Calculated properties

According to PBE+D3, 4H-zinc sulfide has an electron effective mass of 0.17 m_0. As measured, ZnS (phase not stated) has an electron mass of 0.28 m_e (at Γ).
According to PBE+D3(BJ), zinc-blende beryllium telluride (+0.5% uniaxial strain parallel to [111]) has a directionally averaged hole effective mass (harmonic mean) of 0.269 m_0.
According to SevenNet-l3i5 (machine-learned potential), breithauptite (NiSb) (space group P63/mmc) (-3% uniaxial strain along [0001]) has a lowest optical phonon frequency at Γ (imaginary shown as negative) of 101.2 cm-1.
At the r2SCAN meta-GGA level, cubic AgNi$_2$Sn (space group Fm$\bar{3}$m, No. 225) shows a volume of 14.4 Å³/atom.
According to HSE06@PBE, cubic potassium bromide (space group Fm$\bar{3}$m, No. 225) (fixed RbBr cell) has a theoretical minimum direct energy gap of 5.252 eV. In the lab, unstrained KBr (Fm-3m) shows a band gap of 7.5 eV.
According to DFT (PBE), hexagonal VMoN$_2$ (space group P$\bar{6}$m2, No. 187) has a volume of 9.4 Å³/atom.
According to PET-OMAD-S (machine-learned potential), tetragonal HfZrAlN$_3$ (space group I4mm, No. 107) (remark: without LO-TO splitting) has a maximum zone-center phonon frequency (no LO-TO splitting) of 645 cm-1.
At the DFT (PBEsol) level, trigonal Ti$_3$WAl$_2$C$_2$ (space group P3m1, No. 156) shows a volume of 13.4 Å³/atom.
According to DFT (PBEsol), tetragonal Zn$_2$SSe (space group P$\bar{4}$m2, No. 115) has a mass density of 4.829 g cm⁻³, an average distance from each atom to its closest neighbor of 2.361 angstrom, a unit cell dimension a of 3.889 angstrom, a c-axis lattice parameter of 5.498 angstrom and an average distance from the Zn site to its 4 nearest neighbors of 2.382 angstrom.
At the DFT-LDA level, rock-salt niobium carbide (+1.5% uniaxial strain parallel to [001]) shows a volume of 11.0 Å³/atom. In the lab, unstrained NbC (Fm-3m) shows a volume of 11.16 Å³/atom (diffraction).
According to r2SCAN meta-GGA, rock-salt LaS (space group Fm-3m) (+1% biaxial strain in the (001) plane) has an electronic density of states near the Fermi level (within about 0.2 eV) of 0.574 states/eV per atom, a Fermi-surface average of v$_F$ of 6.991 10⁵ m/s, a direction-averaged Drude plasma frequency of 5.730 eV, a ħω_p,ab of 5.678 eV, an intraband plasma energy for polarisation parallel to the c axis of 5.832 eV and a (ρλ)_avg over directions of 11.46 10⁻¹⁶ Ω m².
According to PET-MAD-S 1.6 (machine-learned potential), TaMo2CN2 (space group P3m1) has a volume of 10.5 Å³/atom.
According to GW (G₀W₀@PBE), tetragonal lithium calcium germanate (space group I$\bar{4}$2m, No. 121) (+4.5% (001) biaxial strain) has a theoretical band gap E$_g$ of 6.27 eV.
According to TPSS, hexagonal TaAl$_2$ (space group P6/mmm, No. 191) has an electronic density of states near the Fermi level (within about 0.2 eV) of 0.640 states/eV per atom and a Fermi-surface average of v$_F$ of 4.019 10⁵ m/s.
According to WC, tetragonal TiAg$_2$Al (space group P4mm, No. 99) (fixed TiCu$_2$Al cell) has a theoretical band gap E$_g$ of 0.00 eV.
According to DFT (PBEsol), rhombohedral rubidium azide (space group R$\bar{3}$m, No. 166) has a static dielectric constant κ of 4.5.
According to DFT (PBEsol), cubic SrPb$_3$Se$_4$ (space group Pm$\bar{3}$m, No. 221) has a bulk modulus of 51 GPa.
According to HSE06@PBE, tetragonal Ga$_2$BAs$_3$ (space group I$\bar{4}$m2, No. 119) has a theoretical band gap E$_g$ of 1.23 eV.
According to r2SCAN meta-GGA, cubic silver (space group Fm$\bar{3}$m, No. 225) (-0.75% (001) biaxial strain) (remark: doubtful: the k-mesh, or the interpolation on it, may be too coarse) has a volume of 17.3 Å³/atom. Experimentally, unstrained Ag (Fm-3m) has a volume of 16.87 Å³/atom (diffraction).
According to DFT (PBEsol), rhombohedral copper aluminum oxide (space group R$\bar{3}$m, No. 166) has a mass density of 5.518 g cm⁻³, an average distance from each atom to its closest neighbor of 2.016 angstrom, a unit cell dimension a of 2.807 angstrom, a c-axis lattice parameter of 16.21 angstrom and an average distance from the Cu site to its 6 nearest neighbors of 2.350 angstrom. Experimentally, it has a density of 5.104 g/cm³ (rhombohedral, X-ray) and a = 2.86 Å (delafossite).
At the MS2 level, cubic VW (space group Pm$\bar{3}$m, No. 221) shows an electronic density of states near the Fermi level (within about 0.4 eV) of 0.780 states/eV per atom and a mixing energy relative to V and W in the Im$\bar{3}$m structure of -99.66 meV/atom.
At the DFT (PBEsol) level, Zr2VCN2 (space group I4mm) (on the lattice of Ti2VCN2) shows an average distance from each atom to its closest neighbor of 2.024 angstrom and an average distance from the Zr site to its 6 nearest neighbors of 2.111 angstrom.
According to DFT (PBE), KBiS2 (space group R-3m) has a volume of 28.2 Å³/atom. In the lab, it shows a volume of 27.18 Å³/atom (293 K, diffraction).
According to DFT (PBEsol), orthorhombic HfNbAl$_6$ (space group Cmmm, No. 65) has a ΔH$_f$ of -0.41 eV per atom.
At the GW (G₀W₀@PBE) level, BeZnS2 (space group P3m1) (+1% uniaxial strain along [0001]) shows a theoretical band gap E$_g$ of 4.32 eV.
According to DFT-LDA, Mg2RhAu (space group P4/mmm) (remark: doubtful: the cell and its end members may not have kept one structure) has a ΔH$_{mix}$ relative to MgRh (Pm$\bar{3}$m) and MgAu (Pm$\bar{3}$m) of -46.85 meV/atom.
At the DFT (PBEsol) level, tetragonal AlBP$_2$ (space group P$\bar{4}$m2, No. 115) ((110)-plane biaxial strain: -2.25%, cell clamped out of plane) shows a lowest optical phonon frequency at Γ (imaginary shown as negative) of 163.9 cm-1.
At the DFT (PBE) level, AgCuAl2 (space group Pmm2) shows an electronic density of states near the Fermi level (within about 0.2 eV) of 0.244 states/eV per atom and a Fermi-surface average of v$_F$ of 8.582 10⁵ m/s.
According to PET-MAD-S 1.6 (machine-learned potential), Ag2CuAl (space group I-4m2) has a volume of 15.1 Å³/atom.
According to GFN1-xTB (tight binding), tetragonal TiSi$_3$C$_4$ (space group P$\bar{4}$m2, No. 115) (remark: without LO-TO splitting) has a maximum zone-center phonon frequency (no LO-TO splitting) of 767 cm-1.
At the DFT (PBEsol) level, TaWN (space group P3m1) shows a volume of 12.6 Å³/atom.
According to DFT (PBE), tetragonal BaClI (space group P4/nmm, No. 129) has a volume of 36.9 Å³/atom.